CuZnAsF [P3m1], at 6 GPa by DFT (PBE) -> volume 16 Å³ per atom
I$_{2}$Mn [C2/m, #12] by mBJ -> calculated band gap 2.1 eV [observed: I2Mn (P-3m1): band gap 4.4 eV (film, 1 layer, scanning tunnelling microscopy and spectroscopy)]